DFT results

anatase HfO2 [I41/amd] was studied in DFT (PBE), where its V/N equals 14.0 A^3/atom. Experimentally, HfO2 (P21/c) has a volume of 11.53 Å³/atom (diffraction).

Within DFT (PBEsol), InVGe2 [R3m] is found to have a V/N of 18.5 A^3/atom.

Within GLLB-SC, GeO$_{6}$Si$_{2}$ [C2] ((100) in-plane biaxial strain of +1.6%) is found to have a calculated energy gap of 8.07 eV.

Within DFT (PBE), Cr$_{9}$LaSi$_{4}$ [I4/mcm] is found to have a calculated E$_{CBM}$ − E$_{VBM}$ over the mesh k-points only (may exceed the true E$_{g}$, taken as 0 if below 0.1 eV) of 0.00 eV.

Within r²SCAN+rVV10, MgNiO$_{2}$ [C2/m] (under biaxial strain of +1.5% in the (001) plane, other dimensions fixed) is found to have a highest spin magnetic moment among all atomic sites of 1.671 μ_B.

TiO2 [P6422] (-3% biaxial strain in the (0001) plane) was studied in hybrid DFT (HSE06), where its calculated energy gap equals 5.10 eV. As measured, TiO2 (TiO2(B)) has a band gap of 3.0 eV (n-type).

Within DFT (PBEsol), GaInN$_{2}$ [Pna2$_{1}$] is found to have a calculated energy gap of 0.64 eV. In experiments on In0.5Ga0.5N (alloy, wurtzite, P63mc), the band gap is 1.75 eV (film, 295 K, optical absorption).

Ir$_{3}$O$_{8}$Rh [P2/m] was studied in DFT (PBEsol), where its electronic DOS in a window of about ±0.4 eV centered on the Fermi energy equals 0.502 states/eV per atom.

Within DFT (PBE), As$_{2}$Ga$_{3}$P [I$\bar{4}$m2] (with the lattice vectors of In$_{3}$PAs$_{2}$) (remark: doubtful) is found to have a modulus of rigidity (Hill average) of 27.58 GPa, a polycrystalline Young's modulus (Hill) of 54.01 GPa, a stiffness matrix element C11 of 55.53 GPa, a stiffness matrix element C12 of -4.70 GPa, a stiffness matrix element C13 of 0.66 GPa and a stiffness matrix element C33 of 51.33 GPa.

Within DFT (LDA), NaLiTaNbO6 [R3] is found to have a calculated energy gap of 4.18 eV.

Within DFT (LDA), Sc2BiFeO6 [Cm] (remark: doubtful: it includes the strain energy of another functional's geometry) is found to have a ΔH$_{f}$ of -2.48 eV/atom.

CoIrAl2 [Pmma] was studied in DFT (PBE) (remark: doubtful: it includes the strain energy of another functional's geometry), where its ΔH$_{f}$ equals -0.56 eV/atom.

tetradymite-type Sb$_{2}$SeTe$_{2}$ (under uniaxial strain of +1.5% in the [11$\bar{2}$0] direction) was studied in DFT (LDA), where its lowest zone-centre optic mode frequency (negative when imaginary) equals 50.35 1/cm.

Within DFT (PBEsol), As$_{3}$Ga$_{2}$In$_{4}$P$_{3}$ [Cm] (under uniaxial strain of -1.5% in the [001] direction) is found to have a unit-cell parameter a of 18.16 Å, a lattice constant b of 4.115 Å, a unit-cell parameter c of 8.140 Å, a ρ of 5.133 g/cm3, a mean nearest-neighbor separation of 2.484 Å and a shortest P–X distance (X in the first shell) of 2.412 Å.

Within DFT (PBEsol), As$_{2}$B$_{3}$InN$_{2}$ [R3m] (P = 4 GPa) is found to have a unit-cell parameter a of 3.231 Å, a unit-cell parameter c of 31.75 Å, a ρ of 5.641 g/cm3, a mean nearest-neighbor separation of 1.758 Å, a shortest As–X distance (X in the first shell) of 1.996 Å and a distance from arsenic to the furthest atom in its first coordination sphere of 2.039 Å.

Within DFT (PBEsol), Ir$_{2}$NbTa [P4/mmm] ((001) in-plane biaxial strain of +1.6%) is found to have a unit-cell parameter a of 2.893 Å, a unit-cell parameter c of 7.595 Å, a ρ of 17.20 g/cm3, a mean nearest-neighbor separation of 2.786 Å, a shortest Ta–X distance (X in the first shell) of 2.781 Å and a distance from tantalum to the furthest atom in its first coordination sphere of 2.893 Å.

Within DFT (PBE), rutile SnO2 [P42/mnm] (+1.6% biaxial strain in the (001) plane) is found to have a calculated energy gap of 0.57 eV. Measurements on unstrained SnO2 (rutile, P42/mnm) find a band gap of 3.8 eV (powder, UV-vis-NIR diffuse reflectance).

Cd$_{7}$MgO$_{8}$ [P3m1] was studied in SevenNet-0 (machine-learned potential), where its V/N equals 16.4 A^3/atom.

xenotime O$_{4}$PY (strained +4.5% in shear between [100] and [001]) was studied in DFT (PBEsol), where its lowest zone-centre optic mode frequency (negative when imaginary) equals 109.9 1/cm.

Within DFT (PBE), AsO$_{10}$PSb$_{2}$ [C2] (under uniaxial strain of +1.5% in the [001] direction) is found to have a V/N of 13.7 A^3/atom.

Within DFT (PBEsol), AgCl$_{2}$Na [P4/mmm] (under biaxial strain of +2.4% in the (110) plane, other dimensions fixed) is found to have a static dielectric constant κ of 13.2.

Ge$_{8}$Ni$_{2}$RuV$_{4}$ [P$\bar{4}$m2] was studied in DFT (PBE), where its unit-cell parameter a equals 3.674 Å and its unit-cell parameter c equals 16.56 Å.

Within DFT (PBE), MnFe3Pt2Pd2 [Pmmm] is found to have an electronic DOS in a window of about ±0.2 eV centered on the Fermi energy of 1.082 states/eV per atom, an electron spin polarization in an energy window around E$_{F}$ of -44.34 % and a highest spin magnetic moment among all atomic sites of 3.267 μ_B.

Within PBE+U, FeO$_{6}$Pb$_{2}$Ta [Fm$\bar{3}$m] is found to have a V/N of 13.1 A^3/atom.

α-MoSi$_{2}$ [I4/mmm] was studied in LDA (VWN)+SOC, where its calculated energy gap equals 0.00 eV.

Within revPBE, Hf$_{2}$S$_{8}$TiZr [P$\bar{4}$2m] is found to have a ΔH$_{f}$ of -1.23 eV/atom.

Within rev-vdW-DF2, H$_{12}$N$_{6}$NiO$_{4}$ [C2/m] is found to have a highest spin magnetic moment among all atomic sites of 1.448 μ_B.

Within DFT (PBE), C$_{4}$Si$_{3}$Sn [P$\bar{4}$3m] (under uniaxial strain of -1.6% in the [111] direction) is found to have an electron band mass of 0.56 m_0.

Within rev-vdW-DF2, MoW$_{3}$ [P2/m] is found to have an electronic DOS in a window of about ±0.2 eV centered on the Fermi energy of 0.500 states/eV per atom and a mean magnitude of the group velocity on the Fermi surface of 7.251 10⁵ m/s.

Within DFT (PBE), Pd8In3Bi [P-6m2] is found to have an electronic DOS in a window of about ±0.4 eV centered on the Fermi energy of 0.453 states/eV per atom.

BiMnO3 [Pnma] was studied in PBE+U, where its magnetization M equals 0.80 μB per atom. In the lab, BiMnO3 (C2/c) shows a net moment of 0.78 μB/atom (at 5 K).

Within DFT (r2SCAN), a freestanding sheet of NiPS$_{3}$ (remark: doubtful; without LO-TO splitting) is found to have a top zone-centre optical mode of 554 1/cm.